First-principles data

crystal, symmetry, case, method, remark, result, lab value
orthorhombic NaCoCl3, "Cmcm, no. 63", +1.6% biaxial (001) strain at constant perpendicular cell length, PBE, -, maximum spin magnetic moment on a single atom 2.525 μB; average of the two in-plane principal stresses (tension taken as positive) 1.350 GPa, -
MnNiF4, Cmmm, -, revPBE, -, maximum spin magnetic moment on a single atom 4.370 μB, -
CrPCl, -, "2D form, in-plane uniaxial ε = +3%, ⊥ shortest lattice translation", r2SCAN, -, maximum spin magnetic moment on a single atom 2.695 μB, -
bunsenite (nickelous oxide), -, -, r2SCAN+rVV10, not the ground state, maximum spin magnetic moment on a single atom 1.677 μB, "ordered moment = 1.77 μB (rocksalt (cubic), antiferromagnetic, for Ni)"
rhombohedral europous carbonate, "R3m, no. 160", under 6 GPa, PBE, -, maximum spin magnetic moment on a single atom 6.645 μB, -
Sr3Co4Si4, I-43m, -, PBE, -, maximum spin magnetic moment on a single atom 0.000 μB, -
Y3Co6Sb5, Pmmn, -, PBE, -, maximum spin magnetic moment on a single atom 1.240 μB, -
NaFe4BiO8, R3m, -, PBE, not the ground state, maximum spin magnetic moment on a single atom 3.683 μB; average DOS within approximately ±0.4 eV of the Fermi level 0.629 states/eV per atom; spin polarisation near the Fermi level -42.93 %, -
monoclinic Sr2FeSb2O8, "C2/m, no. 12", -, PBE+U, -, maximum spin magnetic moment on a single atom 3.750 μB, -
orthorhombic cobaltous sulfate, "Cmcm, no. 63", +1.2% (100) biaxial strain, PBE, -, maximum spin magnetic moment on a single atom 2.513 μB; energy relative to the unstrained structure 0.849 meV atom⁻¹; average of the two in-plane principal stresses (tension taken as positive) 1.098 GPa, "unstrained CoSO4 (CrVO4 type, Cmcm): ordered moment = 3.3 μB (for Co)"
rhodochrosite (manganous carbonate), "R-3c, no. 167", -1.5% biaxial (10-10) strain at constant perpendicular cell length, LDA+U, -, maximum spin magnetic moment on a single atom 4.565 μB, "unstrained MnCO3 (calcite, R-3c): ordered moment = 5 μB (for Mn)"
hexagonal HfTiMn3Fe, "P63/mmc, no. 194", -, PBE, -, maximum spin magnetic moment on a single atom 0.000 μB, -
CrOI, -, 2D form, HSE06, not the ground state, maximum spin magnetic moment on a single atom 2.945 μB, -
orthorhombic K2MnO2, "Ibam, no. 72", -, PBE+U, -, maximum spin magnetic moment on a single atom 4.470 μB, -
monoclinic LiFeS2O8, "C2/m, no. 12", under 6 GPa, PBEsol0, -, maximum spin magnetic moment on a single atom 4.270 μB, "LiFeS2O8 (P21/c) at ambient pressure: ordered moment = 4.33 μB (for Fe, 1.85 K, neutron powder diffraction)"
tetragonal RbFeBr4, "P4/mmm, no. 123", -, WC, -, maximum spin magnetic moment on a single atom 3.457 μB, -